Computed values

Crystal  Symmetry  Case  experiment  Theory  Remark  Result
Ca2Ir2I  #187  -  -  r2SCAN  the magnetic order is undecided  maximum local moment m_max 0.56 μB; saturation magnetization 0.10 T; spin polarization ratio at the Fermi energy (absolute value) 28 %; E(lowest non-FM order) − E(FM) 0.9 meV per magnetic atom
MgPt7  #225  -  -  PBE  -  mass density 18.52 g/cm3; cohesion energy 5.36 eV atom⁻¹; total DOS at the Fermi energy 1.25 per eV per atom
BaZnBr4  Pbcn  -  -  r²SCAN+rVV10  -  magnetic moment 0.00 μ_B/atom
AlN: AlN with 1 B, 1 Sc and 1 H added, and 2 Al removed, in charge state −1, structure fa8b6c  -  -  -  r2SCAN  -  ΔE vs. initial structure -2.29 eV
LaRhGe3  #107  (100) surface  -  r2SCAN  -  work function φ 3.95 eV
YBi2O4Br  P4/mmm  -  volume = 17.10 Å³/atom (diffraction)  r2SCAN  -  average volume per atom 17.4 Å3/atom
YCu2  #191  -  -  r2SCAN  -  formation energy per atom -0.24 eV atom⁻¹
C15 HfW2  Fd-3m  -  -  PBE  -  formation energy per atom -0.17 eV atom⁻¹
Si: the Si(001) surface with 1 Ge, 1 O, 1 Si and 3 H added, structure cb1b82  -  -  -  Ours   (PBEsol)  -  ΔE vs. initial structure -0.33 eV
KTlSiF6  #216  -  -  HSE06  -  theoretical minimum vertical gap between the valence and conduction bands 7.18 eV
ordered Hg0.75Zn0.25  #176  -  -  r2SCAN  -  formation energy per atom 0.09 eV atom⁻¹
Li2Sr3Rh7  R-3m  (01-18) surface  -  r2SCAN  -  work function φ 3.07 eV
Cu Σ5(100) twist with Al and Zr  -  -  -  PBE  -  work of separation (WoS) 2.56 J/m2; E_seg -0.550 eV per solute; embrittlement potency -0.305 eV per solute; weakest-bound solute segregation energy -0.125 eV
ThNi4In  #216  -  -  r2SCAN  -  formation energy per atom -0.34 eV atom⁻¹
Ba2Mo3RuP4  #132  -  -  PBE  -  formation energy per atom -0.69 eV atom⁻¹
NaH  #194  -  -  r2SCAN  -  theoretical band gap 3.99 eV
BaMg2Pt  Cmcm  (041) surface  -  r²SCAN+rVV10  -  work function φ 2.92 eV
Na3FeO4  Fmm2  -  -  r²SCAN+U  -  magnetic moment 0.00 μ_B/atom
CsNaRu3As3  #99  -  -  PBEsol  -  formation energy per atom -0.35 eV atom⁻¹
CuAlSiTe4  #82  (001) surface, against: TiO2  -  band alignment (HSE06, as a correction to r²SCAN+rVV10)  -  HSE06 conduction band minimum of the most stable surface referenced to the rutile TiO2 CBM 1.11 eV; HSE06 hole injection barrier from rutile TiO2 -3.39 eV; HSE06 minimum band offset relative to rutile TiO2 -3.39 eV
La2HfSe5  Pnma  -  -  HSE06  -  theoretical minimum vertical gap between the valence and conduction bands 1.43 eV
SrSnAs2  #140  -  -  HSE06  -  theoretical minimum vertical gap between the valence and conduction bands 1.04 eV
MgSeO3  #148  (0001) surface  -  HSE06, with the vacuum from r²SCAN+rVV10  -  HSE06 ionization potential 6.42 eV; EA (HSE06, most stable surface) 0.81 eV
ZrV2Ru5Ge2  R-3m  -  -  r2SCAN  -  magnetic moment 0.00 μ_B/atom